Computed values

Q: What does GGA-PBEsol give for Ba2FeNbO6 (space group I4/mmm)?
A: The V/N is 13 Å^3/atom.

Q: What does optB88-vdW give for cubic ordered Ba0.75Sr0.25O (space group Pm-3m, cubic) (+4.5% [001] uniaxial strain)?
A: The electron effective mass m* is 0.50 mₑ.

Task: estimate the GGA-PBEsol result for rhombohedral Mg6ZnO7 (space group R-3m, rhombohedral).
Answer: ΔHf -2.6 eV/atom

Task: estimate the AM05 result for hexagonal BaSi2 (space group P6/mmm, hexagonal) (+1% [1-100] uniaxial strain).
Answer: DOS within ~0.2 eV of EF 0.595 states/eV per atom

Task: estimate the RPBE result for trigonal TaSi5C6 (space group P3m1, trigonal) (under biaxial strain of +3% in the (0001) plane).
Answer: DOS within ~0.4 eV of EF 0.163 states/eV per atom

Task: estimate the r²SCAN result for cubic MgO (space group Fm-3m, cubic) (under biaxial strain of +1.5% in the (111) plane).
Answer: static dielectric constant κ 11
In experiments on unstrained MgO (cubic, Fm-3m), the static permittivity is 9.6.

Task: estimate the LDA result for MgSiV2O8 (space group Amm2).
Answer: calculated Eg (direct) 0.782 eV

Q: What does GGA-PBEsol give for rhombohedral PbCd3Te4 (space group R3m, rhombohedral)?
A: The calculated bandgap is 0.9 eV.

Task: estimate the PBE+D3(BJ) result for tetragonal BiOBr (space group P4/nmm, tetragonal) (in the unit cell of BiOCl) (remark: without LO-TO splitting).
Answer: ω_max(Γ) 454 cm-1

Task: estimate the PET-MAD-S 1.6+D3(BJ) (machine-learned potential) result for trigonal Mg2GeO4 (space group P-3m1, trigonal) (-1.6% [11-20] uniaxial strain).
Answer: total energy per atom referenced to zero strain 1.444 meV atom⁻¹ and uniaxial stress (+ tensile, − compressive) -2.692 GPa

Q: What does GGA-PBEsol give for NiSi2 (space group I4/mmm)?
A: The crystal density is 5.102 g/cc, the average nearest-neighbor distance is 2.318 Å, the lattice parameter a is 3.273 Å, the lattice parameter c is 6.980 Å and the shortest Ni nearest-neighbor distance is 2.318 Å.
In the lab, NiSi2 (cubic, Fm-3m) shows a density of 4.8 g/cm³ (calculated from X-ray lattice constants).

Task: estimate the GFN1-xTB (tight binding) result for rhombohedral Si2CGe (space group R3m, rhombohedral) (under biaxial strain of +1.5% in the (0001) plane).
Answer: V/N 18 Å^3/atom

Task: estimate the GGA-PBE result for tetragonal Au2Cu2InBi (space group I4mm, tetragonal).
Answer: V/N 20 Å^3/atom

Q: What does LDA give for monoclinic HfZrSi2O8 (space group P2, monoclinic) (remark: doubtful: it includes the strain energy of another functional's geometry)?
A: The ΔHf is -3.4 eV/atom.

Q: What does PET-OMat-S (machine-learned potential) give for monoclinic AsBi3 (space group Cm, monoclinic) (remark: doubtful: it includes the strain energy of another functional's geometry)?
A: The ΔHf is 0.1 eV/atom.

Q: What does SevenNet-l3i5 (machine-learned potential) give for orthorhombic ZrMoPd6 (space group Pmm2, orthorhombic)?
A: The min. optical phonon freq. at Γ (imag. as negative) is 71.94 cm-1.

Q: What does GGA-PBEsol give for rhombohedral InGaScAlS6 (space group R3, rhombohedral)?
A: The ΔHf is -1.0 eV/atom.

Task: estimate the SevenNet-l3i5+D3(BJ) (machine-learned potential) result for HfTi3O8 (space group Cmmm).
Answer: V/N 11 Å^3/atom

Task: estimate the SevenNet-l3i5 (machine-learned potential) result for rhombohedral KBiO2 (space group R-3m, rhombohedral).
Answer: elastic stiffness c44 22.57 GPa, ν (Hill average) 0.276, longitudinal wave velocity of the polycrystalline aggregate 4.022 km/s, speed of sound (shear waves, polycrystal) 2.236 km/s and ΘD (elastic) 282.9 K

Task: estimate the PBE+D3(BJ) result for HfZr2TaSe8 (space group P2/m) (-1.2% uniaxial strain along [001]).
Answer: V/N 23 Å^3/atom

Task: estimate the GGA-PBE result for tetragonal Mn3Fe2Ni5 (space group P4/mmm, tetragonal) (under biaxial strain of +0.75% in the (001) plane).
Answer: lattice parameter a 2.999 Å, lattice parameter c 13.51 Å, crystal density 7.790 g/cc, average nearest-neighbor distance 2.506 Å, shortest center-to-vertex distance in the Ni coordination polyhedron 2.459 Å and longest Ni–X distance (X = first-shell neighbor) 2.999 Å

Task: estimate the PET-OMat-S (machine-learned potential) result for orthorhombic Ag3Cu3Sn2 (space group Amm2, orthorhombic).
Answer: V/N 17 Å^3/atom

Task: estimate the GGA-PBE result for TbCoIrGe2 (space group P4/nmm).
Answer: lattice parameter a 4.127 Å and lattice parameter c 10.14 Å

Task: estimate the PET-MAD-S 1.6 (machine-learned potential) result for rocksalt CsI (under biaxial strain of -3% in the (001) plane).
Answer: total energy per atom referenced to zero strain 8.882 meV atom⁻¹ and avg. in-plane stress (+ = tension) -0.893 GPa

Q: What does GGA-PBEsol give for Li2MnNb3O8 (space group R3m)?
A: The magnetization M is 0.1 μB/atom.

Q: What does GGA-PBE give for orthorhombic MnCu7Bi4 (space group Amm2, orthorhombic)?
A: The magnetization M is 0.3 μB/atom.

Task: estimate the MACE-MPA-0 (machine-learned potential) result for cubic PbZrO3 (space group Pm-3m).
Answer: V/N 15 Å^3/atom
In the lab, PbZrO3 (Pbam) shows a volume of 14.25 Å³/atom (300 K, diffraction).

Task: estimate the r2SCAN+SOC result for cubic Cs2SnBr6 (space group Fm-3m, cubic).
Answer: V/N 37 Å^3/atom

Q: What does r²SCAN give for theta-CuGa2 (space group P4/mmm) (-0.75% biaxial strain in the (001) plane)?
A: The V/N is 15 Å^3/atom.
Measurements on unstrained CuGa2 (P4/mmm) find a volume of 15.59 Å³/atom (diffraction).

Task: estimate the GGA-PBEsol result for monoclinic ordered Ta1.5Nb0.5O5 (space group Pm, monoclinic) (under biaxial strain of -2.4% in the (001) plane).
Answer: mh* (harmonic average over directions) 1.900 mₑ, total energy per atom referenced to zero strain 13.48 meV atom⁻¹ and avg. in-plane stress (+ = tension) -5.523 GPa

Task: estimate the GGA-PBEsol result for rhombohedral Ti2NbVN4 (space group R3m, rhombohedral) (under biaxial strain of -1.5% in the (10-10) plane).
Answer: lattice parameter a 2.994 Å, lattice parameter c 28.89 Å, crystal density 6.656 g/cc, average nearest-neighbor distance 2.070 Å, shortest center-to-vertex distance in the N coordination polyhedron 2.033 Å and longest N–X distance (X = first-shell neighbor) 2.175 Å

Q: What does HSE06@PBE give for orthorhombic CsO (space group Immm, orthorhombic) (+2% biaxial strain in (100), no Poisson relaxation)?
A: The calculated bandgap is 3.4 eV.